Simulation summary

| Compound | Symmetry | System | Functional | Remark | Result | measured |
|---|---|---|---|---|---|---|
| tetragonal CoSnF6 | I4/m | ferromagnetic (110) planes stacked antiferromagnetically | PBEsol | doubtful: the cells may differ in a second way, such as a distortion that only some of them made, so their differences needn't come from the stated change | cell volume per atom 15.0 A^3/atom | CoSnF6 (R-3): volume 13.65 Å³/atom (diffraction) |
| monoclinic BaIn2O4 | P2_1/m | biaxial ε_∥ = +0.8%, (100) plane | HSE06 | - | calculated VBM–CBM gap 3.64 eV | unstrained BaIn2O4 (monoclinic, P21/c): band gap 2.8 eV (powder, diffuse reflectance) |
| Co2Cu3 | R-3m | - | mBEEF | - | magnetic moment per atom 0.71 Bohr magnetons per atom | - |
| cubic VNi | Pm-3m | - | LDA | - | density of states within about 0.2 eV of the Fermi energy 1.972 states/eV per atom; average electron speed at the Fermi level 2.408 10⁵ m/s; spin polarization P close to the Fermi level 7.76 %; maximum spin magnetic moment on a single atom 0.496 μB | - |
| tetragonal W5Mn3 | I4/mmm | in the Fe5Mn3 lattice | r²SCAN | - | bulk modulus 587 GPa | - |
| Zr3Pd4Sb4 | I-42m | - | HLE16 | - | calculated VBM–CBM gap 0.54 eV | - |
| orthorhombic ordered Mg0.5Hg0.5Te | Pmn2_1 | under uniaxial strain of -1.5% in the [010] direction | PBEsol+D3 | - | calculated direct band gap 0.726 eV | - |
| cubic Cu2FeAl | Fm-3m | - | PBEsol | not the ground state | cell volume per atom 12.1 A^3/atom | - |